Ca₂TiS₄ (space group Cmm2) | r2SCAN | calculated band gap 1.63 eV
SrAl₂S₄ (space group C222) | r2SCAN+rVV10 | calculated band gap 2.35 eV
EuIr₂Sb₂ (space group P4/nmm) | r2SCAN | calculated band gap 0.00 eV
ThNI (space group P4/nmm) | HSE06 | calculated band gap 3.68 eV
Rb3SbTe4 (space group P1) | r2SCAN+rVV10 | calculated band gap 1.39 eV
AgAuTe₄ (space group P2/c) | HSE06 | calculated band gap 0.00 eV; vs measured: band gap = 0 eV (metallic, no gap)
Pt₂Si₃ (space group P6₃/mmc) | r2SCAN | calculated band gap 0.00 eV
KBaPt₄ (space group F-43m) | r2SCAN+rVV10 | calculated band gap 0.00 eV
CuAlS₂ (space group Pmc2₁) | HSE06 | calculated band gap 2.93 eV; vs measured: CuAlS2 (I-42d): band gap = 3.55 eV (as the free exciton's energy, at 10 or 77 K, by photoluminescence, on a single crystal)
CsMgCl₃ (space group P6₃/mmc) | HSE06 | calculated band gap 6.80 eV; vs measured: band gap = 8.5 eV
BiSbS3 (space group Pnma) | HSE06 | calculated band gap 1.71 eV
RbGeBr3 (space group Pc) | HSE06 | calculated band gap 2.51 eV; vs measured: RbGeBr3 (perovskite): band gap = 2.74 eV